First-principles data

We ran HSE06+D3 on Ga2TeS (P-3m1) and found that its average volume per atom is 26 Å3/atom.
In the lab, unstrained GaAs (F-43m) shows a volume of 22.59 Å³/atom (diffraction). We ran DFT-PBEsol on wurtzite gallium monoarsenide (biaxial ε∥ = -1.5%, (112̄0) plane) and found that its average volume per atom is 22 Å3/atom.
We ran DFT-PBEsol on YNi (Cmcm, No. 63) and found that its wavenumber of the lowest-lying optical phonon at the Brillouin zone centre (negative if imaginary) is 131.7 cm^-1.
When In₃GaAsN₂Sb (Cm, No. 8) is calculated with rVV10, the calculated VBM–CBM gap is 0.0 eV.
We ran DFT-r2SCAN on CsTlPb₂Cl₆ (R3, No. 146) and found that its wavenumber of the lowest-lying optical phonon at the Brillouin zone centre (negative if imaginary) is 31.25 cm^-1.
We ran PBE0+SOC on K₂MgSiTe₄ (I4̄, No. 82) and found that its calculated VBM–CBM gap is 3.0 eV.
When spinel MgV2O4 (Fd-3m) (+3% biaxial strain in the (001) plane, other dimensions held) is calculated with MACE-MPA-0 (machine-learned potential) (remark: not the ground state), the wavenumber of the lowest-lying optical phonon at the Brillouin zone centre (negative if imaginary) is 59.40 cm^-1.
When HfWSi (P4/nmm, No. 129) is calculated with DFT-HSE06, the average volume per atom is 17 Å3/atom.
When ScGaO₃ (Pcca, No. 54) is calculated with DFT-PBEsol, the wavenumber of the lowest-lying optical phonon at the Brillouin zone centre (negative if imaginary) is 85.21 cm^-1, the average electronic part of the relative permittivity is 4.426 and the orientationally averaged refractive index in the long-wavelength limit is 2.104.
When NaTlTe₂ (P6̄m2, No. 187) is calculated with SCAN+rVV10, the E_f is -0.5 eV per atom.
We ran vdW-DF-C09 on ZrTiCl₅F (I4mm, No. 107) (remark: not the ground state) and found that its N(E) within ~0.4 eV of EF is 0.470 states/eV per atom, its spin polarisation near the Fermi level is 67.46 % and its largest on-site spin moment is 1.462 μ_B.
When CuMo₅ (Cmmm, No. 65) (keeping the TiMo₅ lattice) is calculated with DFT-PBEsol, the calculated VBM–CBM gap is 0.0 eV.
We ran DFT-HSE06 on CdAlSbSe (R3m, No. 160) (biaxially strained by -3% in the (0001) plane, cell otherwise fixed) and found that its ⟨dNN⟩ is 2.514 angstrom, its minimum distance from Al to its nearest neighbors is 2.404 angstrom and its longest Al bond length in the first coordination shell is 2.597 angstrom.
We ran DFT-HSE06 on CaPdAg₄ (F4̄3m, No. 216) (remark: without LO-TO splitting) and found that its highest phonon wavenumber at q = 0 (without LO–TO splitting) is 243 cm^-1.
When diindium sulfide (In₂S) (Cmcm, No. 63) (biaxial ε∥ = -1.5%, (001) plane) is calculated with DFT-r2SCAN, the average volume per atom is 24 Å3/atom.
When Cd2Hg2SSeTe2 (Cmm2) is calculated with PET-OMAD-S (machine-learned potential) (remark: without LO-TO splitting), the highest phonon wavenumber at q = 0 (without LO–TO splitting) is 246 cm^-1.